DFT results

Task: estimate the r2SCAN result for InMg2SrGe (I4mm, #107) (under 4.5 GPa).
Answer: volume 23.4 Å³/atom

Task: estimate the LDA result for Cd2PbRb2Se4 (C2/m, #12) (under 6 GPa).
Answer: volume 25.1 Å³/atom

In experiments on unstrained InTaO4 (P2/c), the volume is 11.98 Å³/atom (diffraction).
Task: estimate the PBEsol result for wolframite indium tantalate ((001) in-plane biaxial strain of -0.5%).
Answer: volume 12.0 Å³/atom

Task: estimate the PBEsol result for TiCaSeO6 (P312, #149).
Answer: volume 12.0 Å³/atom